compound & symmetry & system & theory & remark & result & measured \\
\hline
K2ZrClI3Br2 & Cm & - & HSE & doubtful: this method may have relaxed the cell to another structure than the given one & computed Eg 3.0 eV & - \\
CaZnHgF6 & Imm2 & - & r²SCAN & - & electron effective mass 0.50 m₀ & - \\
CrFe2GaC & P4/mmm & - & HSE & - & magnetization M 1.7 μB per atom & - \\
Li2RaPbSe4 & I-42m & - & HSE & - & mean atomic volume 29 Å³/atom & - \\
Ta2SiC & P63/mmc & - & r²SCAN & - & phonon-limited basal-plane resistivity at 300 K 22.71 uOhm cm; phonon-limited electrical resistivity ρc at 300 K 13.68 uOhm cm; e-ph coupling constant 0.368; electron mean free path (EMFP) at 300 K 8.942 nm & - \\
KRbLaYS4 & P2/m & - & DFT-LDA & - & mean atomic volume 27 Å³/atom & - \\
CdAl4As4S & R3m & -0.75% (0001) biaxial strain & r²SCAN & - & lowest optical phonon frequency at Γ (imaginary shown as negative) 41.51 1/cm; mean phonon thermal conductivity κph at a temperature of 300 K 20.29 W/mK; in-plane (⊥ c) lattice thermal conductivity at 300 K 26.36 W/mK; mean phonon thermal conductivity κph at 300 K, excluding phonon-isotope scattering 20.55 W/mK & - \\
β-cristobalite silica & I-42d & - & DD-r2SCANH & - & computed Eg 10.6 eV & SiO2 (α-quartz, P3121): band gap 8.9 eV \\
Hf2Au3Rh & P4mm & - & MACE-MPA-0 (machine-learned potential) & - & Hill-averaged shear modulus GH 54.66 GPa; modulus of elasticity (Hill average) 148.7 GPa; elastic modulus C11 199.7 GPa; elastic modulus C12 171.8 GPa; elastic modulus C13 136.3 GPa; elastic modulus C33 322.4 GPa & - \\
HfSiO4 & P4/nbm & - & r²SCAN & without LO-TO splitting & ω_max(Γ) 920 1/cm & HfSiO4 (I41/amd): highest zone-centre phonon 1018 cm⁻¹ (Raman spectroscopy) \\
YRh2GeAs & I4mm & - & SG4 & - & computed Eg 0.0 eV & - \\
AgAlSe2 & P-4m2 & - & M06-SX & - & computed smallest direct gap 2.027 eV & AgAlSe2 (I-42d): band gap 2.5 eV \\